Computed values

Formula  Space group  Case  Theory  Result  observed
monoclinic HfTiSe<sub>2</sub>Te<sub>2</sub>  No. 6  biaxially strained by +1.5% in the (100) plane  HSE06+D3(BJ)  density of states within about 0.2 eV of the Fermi level 0.157 states/eV per atom; energy relative to the unstrained cell 4.025 meV/atom; mean in-plane stress, positive in tension 1.661 GPa  -
tetragonal intermetallic Au<sub>2</sub>AgIn<sub>2</sub>Sn  No. 115  -  WC  density of states within about 0.2 eV of the Fermi level 0.330 states/eV per atom  -
rhombohedral Ga<sub>4</sub>PAsSb<sub>2</sub>  No. 160  under 3 GPa  r2SCAN meta-GGA  density of states within about 0.2 eV of the Fermi level 0.017 states/eV per atom  -
AuIn  Pm-3m  -  r2SCAN meta-GGA  density of states within about 0.2 eV of the Fermi level 0.397 states/eV per atom; mean Fermi velocity 11.89 10⁵ m/s  -
tetragonal intermetallic Zr<sub>2</sub>TiCu  No. 123  -  DFT (PBEsol)  density of states within about 0.2 eV of the Fermi level 0.784 states/eV per atom; mean Fermi velocity 3.046 10⁵ m/s; shear modulus (Hill average) 46.71 GPa; Young's modulus (Hill average) 123.7 GPa; elastic constant C11 182.6 GPa; elastic constant C12 64.49 GPa  -
orthorhombic TiNb<sub>2</sub>C<sub>2</sub> (titanium niobium carbide)  No. 71  -  r2SCAN+SOC  density of states within about 0.2 eV of the Fermi level 0.444 states/eV per atom  -
LaNi2Si  Pmmn  -  SOGGA  density of states within about 0.2 eV of the Fermi level 0.955 states/eV per atom  -
TaNb3Mo4  Pmmm  -  LDA (VWN)  density of states within about 0.2 eV of the Fermi level 0.611 states/eV per atom  -
MoCu3  Fm-3m  -  r2SCAN meta-GGA  density of states within about 0.2 eV of the Fermi level 0.712 states/eV per atom; mean Fermi velocity 2.825 10⁵ m/s  -
monoclinic InSbS  No. 11  cell parameters taken from InAsS  r2SCAN+rVV10  density of states within about 0.2 eV of the Fermi level 0.255 states/eV per atom  -
orthorhombic intermetallic ScRuGa  No. 74  -  DFT-LDA  density of states within about 0.2 eV of the Fermi level 0.707 states/eV per atom  -
cubic ScZrSi<sub>4</sub> (scandium zirconium silicide)  No. 216  -  HSE06 hybrid DFT  density of states within about 0.2 eV of the Fermi level 0.624 states/eV per atom  -
tetragonal intermetallic Ni<sub>2</sub>CuAl  No. 119  -  DFT (PBEsol)  density of states within about 0.2 eV of the Fermi level 0.518 states/eV per atom; mean Fermi velocity 4.691 10⁵ m/s; shear modulus (Hill average) 72.72 GPa; Young's modulus (Hill average) 193.0 GPa; elastic constant C11 237.8 GPa; elastic constant C12 158.3 GPa  -
rhombohedral In<sub>2</sub>NSb  No. 160  -  HSE06 hybrid DFT  density of states within about 0.2 eV of the Fermi level 0.359 states/eV per atom  -
orthorhombic LaCoC<sub>2</sub> (lanthanum cobalt carbide)  No. 38  -  r2SCAN meta-GGA  density of states within about 0.2 eV of the Fermi level 0.333 states/eV per atom; mean Fermi velocity 1.941 10⁵ m/s  -
cubic intermetallic HfPdCuIn  No. 216  biaxially strained by +4.5% in the (110) plane, cell otherwise fixed  r2SCAN+D3(BJ)-ATM+SOC  density of states within about 0.2 eV of the Fermi level 0.406 states/eV per atom; mean Fermi velocity 5.201 10⁵ m/s; energy relative to the unstrained cell 63.12 meV/atom; mean in-plane stress, positive in tension 12.00 GPa  -
hexagonal intermetallic Au<sub>5</sub>Ag  No. 189  under +2.25% shear between [0001] and [11-20]  SCAN+rVV10  density of states within about 0.2 eV of the Fermi level 0.278 states/eV per atom; energy relative to the unstrained cell 0.611 meV/atom; shear stress 0.482 GPa  -
monoclinic LaY<sub>3</sub>Sb<sub>2</sub>Se<sub>2</sub>  No. 6  -  vdW-DF-cx  density of states within about 0.2 eV of the Fermi level 0.406 states/eV per atom  -
beta-MgAgSb  -  biaxially strained by +1.5% in the (100) plane  HSE06 hybrid DFT  density of states within about 0.2 eV of the Fermi level 0.111 states/eV per atom; energy relative to the unstrained cell 3.542 meV/atom; mean in-plane stress, positive in tension 1.668 GPa  -
cubic intermetallic Sc<sub>2</sub>IrCu  No. 225  -  HSE06 hybrid DFT  density of states within about 0.2 eV of the Fermi level 0.402 states/eV per atom; mean Fermi velocity 6.406 10⁵ m/s  -
hexagonal Hf<sub>2</sub>GaO (hafnium gallium oxide)  No. 194  -  HSE06 hybrid DFT  density of states within about 0.2 eV of the Fermi level 0.442 states/eV per atom; shear modulus (Hill average) 88.82 GPa; Young's modulus (Hill average) 225.0 GPa; elastic constant C11 282.6 GPa; elastic constant C12 83.54 GPa; elastic constant C13 118.7 GPa  -
tetragonal intermetallic MnPt<sub>8</sub>  No. 139  -  v2-sregTM  density of states within about 0.2 eV of the Fermi level 1.106 states/eV per atom; spin polarisation near the Fermi level 21.88 %; largest spin moment on one atom 3.798 μB  -
orthorhombic intermetallic ZrZn  No. 62  -  DFT-LDA  density of states within about 0.2 eV of the Fermi level 0.628 states/eV per atom  -
awaruite (Ni<sub>3</sub>Fe)  -  -  optB88-vdW  density of states within about 0.2 eV of the Fermi level 0.810 states/eV per atom; mean Fermi velocity 2.693 10⁵ m/s; spin polarisation near the Fermi level -62.33 %; largest spin moment on one atom 2.833 μB  ordered moment = 3.1 μB (single crystal, for Fe, 300 K, atomically ordered, neutron scattering)
tetragonal intermetallic Au<sub>2</sub>PdCuIn<sub>2</sub>  No. 115  -  r2SCAN+SOC  density of states within about 0.2 eV of the Fermi level 0.366 states/eV per atom  -
hexagonal BaRh<sub>3</sub>B<sub>2</sub> (barium rhodium boride)  No. 191  biaxially strained by +1% in the (0001) plane  r2SCAN+SOC  density of states within about 0.2 eV of the Fermi level 0.281 states/eV per atom; energy relative to the unstrained cell 3.406 meV/atom; mean in-plane stress, positive in tension 3.827 GPa  -
orthorhombic V<sub>2</sub>CuS<sub>4</sub> (vanadium copper sulfide)  No. 44  -  r2SCAN+D3(BJ)-ATM  density of states within about 0.2 eV of the Fermi level 0.665 states/eV per atom  -
orthorhombic intermetallic AgRuGa  No. 47  -  r2SCAN meta-GGA  density of states within about 0.2 eV of the Fermi level 0.482 states/eV per atom; Drude plasma energy (mean over directions) 5.673 eV; resistivity times mean free path, ρλ (mean over directions) 11.21 10⁻¹⁶ Ω m²  -
cubic Mn<sub>3</sub>ZnC (manganese zinc carbide)  No. 221  biaxially strained by -1.2% in the (110) plane  MS-B86bl  density of states within about 0.2 eV of the Fermi level 0.494 states/eV per atom; spin polarisation near the Fermi level -1.42 %; largest spin moment on one atom 3.223 μB; energy relative to the unstrained cell 3.639 meV/atom; mean in-plane stress, positive in tension -3.192 GPa  unstrained Mn3ZnC (Pm-3m): ordered moment = 1.3 μB (powder, for Mn, 295 K, neutron diffraction)
monoclinic intermetallic Nb<sub>3</sub>W<sub>2</sub>Mo  No. 10  -  r2SCAN+SOC  density of states within about 0.2 eV of the Fermi level 0.618 states/eV per atom  -
AgAu2  C2/m  -  DFT (PBEsol)  density of states within about 0.2 eV of the Fermi level 0.266 states/eV per atom  -
trigonal ReMoSSe<sub>3</sub>  No. 156  -  r2SCAN-L  density of states within about 0.2 eV of the Fermi level 0.624 states/eV per atom  -